Simulation summary

[MACE-MPA-0 (machine-learned potential)] AuK₅Sb₂ (R3̄m): volume per atom = 37 Å3/atom
[GFN1-xTB (tight binding)] Bi₃InTe₃ (R3m), +1% biaxial strain parallel to (0001): volume per atom = 31 Å3/atom
[PBEsol] ordered NiSi₀.₂₅Ge₀.₇₅ (Cm): volume per atom = 13 Å3/atom
[PW91] PtHfSi₄ (Amm2), at p = 4 GPa: volume per atom = 15 Å3/atom
[PBE] AlNb₃C₂ (P6₃/mmc): volume per atom = 14 Å3/atom
[PBEsol] Mg3Cu5 (C222), +1% uniaxial strain along [001]: volume per atom = 14 Å3/atom
[MACE-MPA-0 (machine-learned potential)] anatase HfO2 (I41/amd): volume per atom = 14 Å3/atom; vs measured: HfO2 (P21/c): volume = 11.53 Å³/atom (diffraction)
[PET-OMat-S+D3(BJ) (machine-learned potential)] double perovskite TaGaSr₂O₆ (Fm3̄m): volume per atom = 12 Å3/atom; vs measured: TaGaSr2O6 (I4/m): volume = 12.27 Å³/atom (298 K, diffraction)
[PBEsol] Ni₃MgO₄ (R3̄m), +1.2% biaxial strain parallel to (112̄0): volume per atom = 9 Å3/atom
[LDA] WTi (P2₁/m): volume per atom = 15 Å3/atom
[PBEsol] CsCl-type MnNi: volume per atom = 12 Å3/atom; vs measured: volume = 13.23 Å³/atom (diffraction)
[rev-vdW-DF2] alpha-ScHO₂ (Pnma): volume per atom = 10 Å3/atom
[GFN1-xTB (tight binding)] AlB₇N₈ (Cmm2): volume per atom = 10 Å3/atom
[r2SCAN] Sc2SnHfO6 (R-3), at 3 GPa: volume per atom = 14 Å3/atom
[LDA] W2Mo (Cmme), +2.4% biaxial strain in the (001) plane: volume per atom = 16 Å3/atom
[PBEsol] AlCrTaC (P6₃mc): volume per atom = 13 Å3/atom
[r2SCAN] ordered Si₀.₅Ge₀.₂₅Sn₀.₂₅ (P3m1): volume per atom = 24 Å3/atom
[MS2] ordered Ga₀.₅Al₀.₅P (P3m1), at p = 2 GPa: volume per atom = 20 Å3/atom
[PBE] Al₅CoTm₃ (R3̄): volume per atom = 19 Å3/atom
[RPBE] CdZnO2 (Pmc21), +2% uniaxial strain along [001]: volume per atom = 15 Å3/atom
[PBE] Sn₂Ag (P6/mmm), at p = 2 GPa: volume per atom = 24 Å3/atom
[PBEsol] rock-salt TiC (Fm-3m): volume per atom = 10 Å3/atom; vs measured: volume = 10.13 Å³/atom (diffraction)
[PBE] Bi₂InTlF₈ (Cm), uniaxial strain ε = -0.5% along [100]: volume per atom = 22 Å3/atom
[LDA] AlBN₂ (P6̄m2): volume per atom = 12 Å3/atom
[PBEsol] bcc Ta: volume per atom = 18 Å3/atom; vs measured: volume = 18.01 Å³/atom (diffraction)
[PBEsol] GaIn₂PAs₂ (Imm2): volume per atom = 25 Å3/atom
[PBE] PrMn8Co4 (I4/mmm): volume per atom = 13 Å3/atom
[LDA] Ga4Sb3P (P-43m): volume per atom = 26 Å3/atom
[PBEsol] W₂VCN₂ (Cm): volume per atom = 10 Å3/atom
[PBE] AlGaInAs₃ (P3m1): volume per atom = 26 Å3/atom
[r²SCAN+D3(BJ)-ATM] SnCdZn₃SiO₈ (R3m): volume per atom = 11 Å3/atom
[CHGNet 0.3.0 (machine-learned potential)] NbIr₂RuO₈ (Cmm2): volume per atom = 11 Å3/atom